NaC (space group I41/acd), (110) surface, 11.9 Å film | HSE06@PBE | calculated bandgap: 4.42 eV
ZrTaIr2Si2 (space group Pmn21) | PBE | calculated bandgap: 0.00 eV
ordered PtGe0.5Si0.5 (space group Pmn21), (100) surface plane, slab thickness = 3.6 Å | PBEsol+SOC | calculated bandgap: 0.00 eV
MgZnO2 (space group P3m1), (11-20) surface, 4.9 Å film | PBE | calculated bandgap: 2.22 eV; vs lab value: MgZnO2 (alloy, P63mc): band gap 4.5 eV (film)
Si2N2O (space group Cmc21), (010) surface, 8.2 Å film | HSE06@PBE | calculated bandgap: 4.50 eV
rhombohedral BiAlO3 (space group R3c), (11-20) surface, 8.0 Å film | PBE+D4 | calculated bandgap: 2.13 eV
CdHgZn2S4 (space group P3m1) | HSE06@PBE | calculated bandgap: 1.56 eV
VRuSi (space group F-43m), (110) surface, 8.0 Å film | PBE | calculated bandgap: 0.00 eV
ordered Ga0.2Al0.8P (space group I-4m2), (100) surface plane, slab thickness = 7.8 Å | HSE06 | calculated bandgap: 2.15 eV
3R-CuInO2, (11-20) surface plane, slab thickness = 9.9 Å | PBEsol | calculated bandgap: 0.30 eV
ordered Cd0.5Zn0.5Sb2 (space group F222), (110) surface plane, slab thickness = 9.2 Å | PBE | calculated bandgap: 0.33 eV
CuPt-ordered GaP0.5As0.5 (space group R3m) | SCAN | calculated bandgap: 1.10 eV; vs lab value: GaP0.5As0.5 (alloy, F-43m): band gap 2.05 eV
ordered NbAs0.5P0.5 (space group Imm2), (010) surface plane, slab thickness = 3.4 Å | PBEsol (remark: doubtful: the gap is so narrow that the bands may be crossed or inverted) | calculated bandgap: 0.06 eV
WMo2S2Se4 (space group Cm), 2D slab, 2-layer stack | HSE06@PBE | calculated bandgap: 1.72 eV
H-LaBO3 (space group P21/m) | HSE06+D3(BJ) | calculated bandgap: 6.26 eV
GeSi3C3Sn (space group P3m1), (11-20) surface plane, slab thickness = 8.4 Å | PBE | calculated bandgap: 0.00 eV